Simulation summary

Experimentally, Sr4Ti3O10 (I4/mmm) has a band gap of 3.39 eV (film, 49.3 nm, in the basal plane, ellipsometry and reflectivity). We ran hybrid DFT (HSE06) on Ruddlesden–Popper Sr4Ti3O10 (+1.5% [110]/[001] shear strain) and found that its calculated bandgap energy is 3.31 eV.

We ran DFT (LDA) on MnFe2Al [#216] (remark: not the ground state; doubtful: the run may have ended in a false, metastable or unconverged electronic or spin state) and found that its heat of formation is -0.15 eV/atom.

When a two-dimensional crystal of ordered GeSe0.5Te0.5 (uniaxially strained by +1.5% along a shortest lattice vector) is calculated with DFT (LDA) (remark: doubtful), the electron affinity is 3.91 eV.

We ran MACE-MPA-0 (machine-learned potential) on MnCuZn6 [#225] (remark: not the ground state) and found that its lowest zone-center optical phonon frequency (negative if imaginary) is 91.36 cm⁻¹.

We ran PET-MAD-S 1.6 (machine-learned potential) on Cu2In3Bi2 [#12] and found that its heat of formation is 0.08 eV/atom.

We ran TM on MnFe [#166] and found that its magnetization M is 0.74 μB/atom.

When CrPd3 [#139] (biaxial ε_∥ = -0.8%, (001) plane) is calculated with DFT-PBEsol, the length of lattice vector a is 3.814 Å, the lattice parameter c is 15.41 Å, the D_calc is 11.00 g/cm³, the mean nearest-neighbor separation is 2.697 Å, the min. Pd–1NN distance is 2.697 Å and the maximum first-shell bond length around palladium is 2.723 Å.

When ordered Hg0.5Cd0.5S [#160] is calculated with DFT (r2SCAN), the average electron effective mass is 0.06 m₀.